Computed values

strontium titanium oxide (space group R3m) by PET-OMAD-S (machine-learned potential) -> mean atomic volume 11.8 Å³/atom; vs lab value: SrTiO3 (Pm-3m): volume = 11.91 Å³/atom (diffraction)
LuIn2Bi2As (space group P-6m2), at 0.5 GPa by PET-MAD-S 1.6 (machine-learned potential) -> mean atomic volume 35.4 Å³/atom
bismuth antimonate (space group P-4m2), P = 15 GPa by optB88-vdW -> mean atomic volume 12.3 Å³/atom; vs lab value: BiSbO4 (C2/c) at ambient pressure: volume = 12.86 Å³/atom (293 K, diffraction)
Ga3AlN4 (space group Pm), uniaxial strain ∥ [010]: +1.2% by GFN1-xTB (tight binding) -> mean atomic volume 12.9 Å³/atom